Simulation summary

NiGeO$_3$ [#63]; GGA-PBEsol; volume per atom: 9.5 Å^3/atom
TiFe$_2$In intermetallic [#123]; rVV10; volume per atom: 14.3 Å^3/atom
V2IrNi2Si4 [P3m1]; DFT-LDA; volume per atom: 13.8 Å^3/atom
ZrPd$_2$PtSi$_4$ (zirconium palladium platinum silicide) [#6]; GGA-PBEsol; volume per atom: 15.3 Å^3/atom
Pd$_5$NiGe$_4$ (palladium nickel germanide) [#6], +1.5% uniaxial deformation along [100]; GGA-PBEsol; volume per atom: 15.2 Å^3/atom
NaYbF$_3$ (sodium ytterbium fluoride) [#221]; SevenNet-l3i5 (machine-learned potential); volume per atom: 16.7 Å^3/atom
Li$_8$Si (lithium silicide) [#139]; GGA-PBEsol; volume per atom: 17.0 Å^3/atom
KPH [#1], +3% uniaxial deformation along [100]; GGA-PBEsol; volume per atom: 24.5 Å^3/atom
α-cristobalite germanium oxide, -2% uniaxial deformation along [100]; HSE06 hybrid DFT; volume per atom: 15.4 Å^3/atom [expt.: unstrained GeO2 (P42/mnm): volume = 9.23 Å³/atom (diffraction)]
Sc5AlGaN7 [R3m]; MACE-MPA-0 (machine-learned potential); volume per atom: 10.8 Å^3/atom
BaHfS4 [C2/c]; r2SCAN meta-GGA; volume per atom: 29.9 Å^3/atom
NbHf$_3$C$_2$Si$_2$ [#156]; r2SCAN meta-GGA; volume per atom: 15.0 Å^3/atom
Pb3Cd2Se5 [R-3m], +1% uniaxial strain along [11-20]; HSE06 hybrid DFT; volume per atom: 26.7 Å^3/atom
Ru$_2$Ir$_9$Co intermetallic [#123], under biaxial strain of -2.4% in the (001) plane; PET-OMat-S (machine-learned potential); volume per atom: 13.7 Å^3/atom
CoHgC$_4$N$_4$Se$_4$ [#82], under biaxial strain of +1.6% in the (001) plane; GGA-PBEsol (remark: doubtful: it relaxed to a cell whose proportions differ from the given one's by over 8%); volume per atom: 21.8 Å^3/atom [expt.: unstrained CoHgC4N4Se4 (I-4): volume = 21.00 Å³/atom (213 K, diffraction)]
MgHg2S3 [Cc]; GGA-PBEsol; volume per atom: 24.4 Å^3/atom
MgScInAl [Pmmm]; GGA-PBEsol; volume per atom: 19.7 Å^3/atom
Na$_3$AlF$_6$ (trisodium hexafluoroaluminate) [#139], at 10 GPa; r2SCAN meta-GGA; volume per atom: 12.1 Å^3/atom [expt.: Na3AlF6 (P21/c) at ambient pressure: volume = 11.79 Å³/atom (295 K, diffraction)]
MgZrZn intermetallic [#129]; r²SCAN+D3(BJ)-ATM; volume per atom: 19.2 Å^3/atom
IrGa$_2$O$_6$ (iridium gallium oxide) [#58], -2% uniaxial deformation along [100]; r2SCAN meta-GGA; volume per atom: 10.7 Å^3/atom
MgBeHg$_4$S$_6$ (magnesium beryllium mercury sulfide) [#8]; r2SCAN meta-GGA; volume per atom: 23.0 Å^3/atom
Os$_4$Pd$_5$ intermetallic [#139]; r2SCAN meta-GGA; volume per atom: 14.5 Å^3/atom
InAl$_6$P$_7$ (indium aluminum phosphide) [#160]; r2SCAN meta-GGA; volume per atom: 21.2 Å^3/atom
Ni$_5$In$_2$Sn intermetallic [#139]; r2SCAN meta-GGA; volume per atom: 14.0 Å^3/atom